Calculated properties

r2SCAN gives WVC₂ (P31m) (keeping the WTiC₂ lattice) an average nearest-neighbor distance of 2.059 Å and a mean first-shell distance ⟨R⟩ for the V site of 2.120 Å.
OFR2 predicts that TaRhCo4 (F-43m) has a calculated bandgap energy of 0.00 eV.
MACE-MPA-0 (machine-learned potential) predicts that TaRuNiCu (I4̄m2) has a bulk modulus of 236 GPa.
r²SCAN+rVV10 predicts that r-boron nitride (R3m) (+1.5% uniaxial strain parallel to [112̄0]) (remark: without LO-TO splitting) has a top zone-centre optical mode of 1344 1/cm. Measurements on unstrained BN (rhombohedral, ABC stacking, R3m) find a highest zone-centre phonon of 1366 cm⁻¹ (powder, Raman spectroscopy).
PBEsol predicts that CuSbTe₂ (copper antimony ditelluride) (Pnma) has a bulk modulus of 43 GPa.
r2SCAN predicts that Pd₅In (R32) has an E_form of -0.33 eV atom⁻¹.
SOGGA gives MoTi3C2Si2 (Pmm2) an E_form of -0.30 eV atom⁻¹.
r²SCAN+SOC predicts that Sc2RuIn (P4/mmm) has an E_form of -0.68 eV atom⁻¹.
PBEsol gives Mo₃Co (Pm3̄n) (keeping the Mo₃Al lattice) an average nearest-neighbor distance of 2.533 Å and an average Co-site bond length (12 nearest neighbors) of 2.750 Å.
r2SCAN gives SrBi₂Al₂O₇ (R32) a calculated bandgap energy of 3.87 eV.
r2SCAN predicts that Zn₄HgS₅ (R3m) (remark: without LO-TO splitting) has a top zone-centre optical mode of 340 1/cm.
PBEsol gives MgHg₂Zn₂S₅ (R3m) an elastic stiffness coefficient c13 of 47.54 GPa, an elastic stiffness coefficient c33 of 113.9 GPa, an elastic stiffness coefficient c44 of 17.65 GPa, a Poisson's ratio (Voigt–Reuss–Hill average) of 0.357, a polycrystalline P-wave velocity of 4.144 km/s and a transverse elastic wave velocity in the polycrystal of 1.953 km/s.
HISS predicts that Sn3Ge5 (P-4m2) (+1.5% biaxial strain in the (110) plane, other dimensions held) has a calculated bandgap energy of 0.00 eV.
PBEsol gives HgCdZn₂Se₄ (Pmm2) an E_form of -0.51 eV atom⁻¹.
optB88-vdW predicts that ScTlSe2 (P63/mmc) (remark: doubtful) has an electron effective mass of 0.41 m0.
PET-MAD-S 1.6 (machine-learned potential) gives HfNbCS (P-6m2) (remark: without LO-TO splitting) a top zone-centre optical mode of 607 1/cm.
PBEsol predicts that Rh₂Co₄AlGa₅ (I4/mmm) has a near-Fermi-level density of states (DOS, window half-width ≈ 0.4 eV) of 0.463 states/eV per atom, a spin polarisation in the vicinity of the Fermi level of 9.77 %, a Hill shear modulus of 87.19 GPa, a polycrystalline Young's modulus (Hill) of 228.8 GPa, an elastic stiffness coefficient c11 of 337.1 GPa and an elastic stiffness coefficient c12 of 107.4 GPa.
PET-OMat-S (machine-learned potential) predicts that BaPdSb (P-6m2) (remark: without LO-TO splitting) has a top zone-centre optical mode of 173 1/cm.
HSE06 gives RbBrF₆ (rubidium hexafluorobromate) (R3̄m) ((101̄0) plane strained biaxially by -1.5%) a cell volume per atom of 17.3 Å3/atom.
HSEsol gives Zr₂N (I4₁/amd) a lowest ω_opt(Γ) (< 0 if imaginary) of 168.6 1/cm.
r2SCAN gives MoPt₂ (Immm) a longest Mo–neighbour distance in the first coordination sphere of 2.795 Å.
r2SCAN gives Pb₄CdS₃Se₂ (I4mm) ((110) plane strained biaxially by +2.25%) a calculated direct band gap of 1.026 eV.
r²SCAN+rVV10 predicts that HfMo₃Se₂Te₆ (P3m1) has a near-Fermi-level density of states (DOS, window half-width ≈ 0.4 eV) of 0.211 states/eV per atom.
r2SCAN gives TlSrBr₃ (R3c) a hole eff. mass (directional harmonic avg.) of 2.184 m0 and a Γ-point frequency of the computational cell's topmost phonon branch of 149.4 1/cm.